Calculated properties

Task: estimate the BEEF-vdW result for monoclinic Sb₂Te₂Se (Cm).
Answer: highest zone-centre vibration of the computed cell 174.5 cm⁻¹ and energy of mixing from Sb2Te3 and Sb2Se3 in the R-3m structure 7.084 meV/atom

Task: estimate the PET-OMat-S (machine-learned potential) result for tetragonal Al₅Cr₄ (I4/mmm).
Answer: formation energy 0.02 eV/atom

Task: estimate the HSE06+D3(BJ) result for Hf-site Ti (Ti_Hf) in monoclinic HfTe₃ (P2₁/m) (site fraction 1/8).
Answer: substitution energy 0.77 eV

Q: What does DFT-r2SCAN give for In substituting for S (site 1 of 3) in HfS3 (P21/m) (4.17% In) (remark: doubtful)?
A: The net spin moment of the cell is 0.332 μB and the largest spin moment on one atom is 0.032 μB.

Task: estimate the DFT (LDA) result for Ta2NbB6 (P-31m).
Answer: density of states within about 0.4 eV of the Fermi level 0.322 states/eV per atom

Q: What does vdW-DF3-opt1 give for the (001) surface of cubic RhCaP (P2₁3) (d_slab = 12.3 Å)?
A: The work function is 4.00 eV.

Task: estimate the HSE06+D3(BJ) result for Br substituting for Te in ZrSeTe (P21/m) (25% Br).
Answer: theoretical gap between filled and empty levels 0.000 eV

Q: What does DFT-HSE06 give for rutile SnO₂ (P4₂/mnm)?
A: The theoretical widest gap near the Fermi level is 2.845 eV and the theoretical gap between filled and empty levels is 2.845 eV.
In experiments on SnO2 (P42/mnm), the band gap is 3.8 eV (rutile, powder, UV-vis-NIR diffuse reflectance).